Computed values

## Ge7C [P3m1]
GFN1-xTB (tight binding) results
electronic DOS in a window of about ±0.2 eV centered on the Fermi energy: 0.130 states/eV per atom
elastic constant C$_{11}$: 112.2 GPa
elastic constant C$_{12}$: 98.66 GPa
elastic constant C$_{13}$: 57.65 GPa
elastic constant C$_{33}$: 159.7 GPa
elastic constant C$_{44}$: 24.91 GPa

## TiTaNbCo$_{9}$ [P4mm], (001) plane strained biaxially by +0.8%
PBEsol results
a-axis lattice constant: 3.596 Å
lattice parameter c: 10.59 Å
theoretical density: 10.33 g/cm3
mean nearest-neighbour distance: 2.509 Å
min. Nb–1NN distance: 2.524 Å
maximum first-shell bond length around niobium: 2.543 Å

## VMoTe$_{2}$ [P$\bar{3}$m1]
r2SCAN results
remark: doubtful
calculated bandgap energy: 0.00 eV

## TaTi$_{2}$SnSe$_{8}$ [P2/m], at 2 GPa
r2SCAN+D3(BJ) results
remark: doubtful
electronic DOS in a window of about ±0.4 eV centered on the Fermi energy: 0.293 states/eV per atom

## NbSbF [R3m]
PET-MAD-S 1.6 (machine-learned potential) results
remark: doubtful: it includes the strain energy of another functional's geometry
formation energy: -1.17 eV/atom

## WMoS$_{3}$Se [P3m1], (0001) plane strained biaxially by -1.5%
GLLB-SC results
calculated minimum direct band gap: 1.643 eV

## tungstenite (tungsten disulphide) [P6$_{3}$/mmc]
rev-vdW-DF2 results
remark: without LO-TO splitting
maximum zone-center phonon frequency (no LO-TO splitting): 431 cm-1
experiment: highest zone-centre phonon = 438.3 cm⁻¹ (powder, 300 K, infrared reflectance)

## rhombohedral LAO, under uniaxial strain of +1.5% in the [11$\bar{2}$0] direction
MACE-MPA-0 (machine-learned potential) results
mean atomic volume: 11.3 Å^3/atom
experiment: unstrained LaAlO3 (R-3c): volume = 10.85 Å³/atom (diffraction)